Simulation summary

Pd6Au5In in Immm, neutral Pd monovacancy (VPd) (next to 7 Au, 1 In and 4 Pd), supercell size: 36 atoms / TASK / electronic density of states near the Fermi level (within about 0.4 eV): 0.369 states/eV per atom
MgNi2Ga in P4/mmm / PBEsol / elastic stiffness c13: 111.1 GPa / elastic stiffness c33: 128.4 GPa / elastic stiffness c44: 92.98 GPa / Poisson's ratio from the Hill-averaged bulk and shear moduli: 0.336
BaNb2O6 (barium metaniobate) in Pbam, Ge-for-O substitution (GeO) (site 3 of 3), doped with 4.17% germanium / TPSSh / calculated widest band gap in the vicinity of the Fermi level: 2.036 eV / calculated energy gap between occupied and unoccupied states: 1.173 eV [measured: undoped BaNb2O6 (C2221): band gap 3.84 eV (powder, diffuse reflectance)]
HfAgGe2 in P4/nmm, (1 0 0) face, film thickness 3.8 Å / r2SCAN / work function Φ: 4.6 eV
IrCo7Ni2 in C2/m, (1 0 0) face, film thickness 12.5 Å / PBEsol / average nearest-neighbor distance ⟨dNN⟩: 2.408 Å / slab thickness d between the centres of the outermost atoms: 11.09 Å / minimum interatomic distance: 2.369 Å
Y8O3N3 in C222 / TPSS (remark: doubtful: it includes the strain energy of another functional's geometry) / formation energy: -2.0 eV atom⁻¹
SnGe in R-3m / MS1 / electronic density of states near the Fermi level (within about 0.4 eV): 0.115 states/eV per atom
tetragonal barium peroxide in I4/mmm / HSE12 / calculated Eg (direct): 4.280 eV
Sc2Ti2Sn2O in I4/mmm, (1 0 0) face, film thickness 6.2 Å / PBEsol / surface formation energy: 1.5 J/m²
hexagonal InGaO3, Ni-for-In substitution (NiIn), 1 of 6 replaced / PBEsol+SOC / total magnetic moment per cell: 1.005 μ_B / maximum local spin moment: 0.757 μ_B / magnitude of the largest atomic orbital magnetic moment: 0.039 μ_B
Mg4ScSe5 in I4/mmm, Cd-for-Mg substitution (CdMg) (site 2 of 2), 1 of 20 replaced / TM (remark: doubtful: it includes the strain energy of another functional's geometry) / substitutional energy: 1.6 eV
Pt2NiSi4 in R-3m, (10-11) surface, 9.7 Å film / HSE06 / electronic density of states near the Fermi level (within about 0.2 eV): 0.307 states/eV per atom
Ag5Al6 in C2/m / HISS / calculated Eg: 0.0 eV
211 MAX phase vanadium aluminum carbide, Bi-for-vanadium substitution (Bi_V), 1 of 16 replaced / PBEsol / electronic density of states near the Fermi level (within about 0.4 eV): 0.588 states/eV per atom
pyrochlore lutetium titanate, Ga-for-Ti substitution (GaTi), 1 of 8 replaced / r2SCAN / total magnetic moment per cell: 0.977 μ_B / maximum local spin moment: 0.071 μ_B
FeIr2 in P-3m1, Co-for-Fe substitution (CoFe), 1 of 9 replaced / HSE06 / substitutional energy: -0.3 eV